Computed values

Compound	Space group	Method	Result	experiment
LaSi2	#186	WC	calculated band gap 0.00 eV	LaSi2 (I41/amd): band gap 0 eV (a metal, no gap)
CSeTiZr	#187	LDA (VWN)	density of states within about 0.2 eV of the Fermi energy 0.258 states/eV per atom	-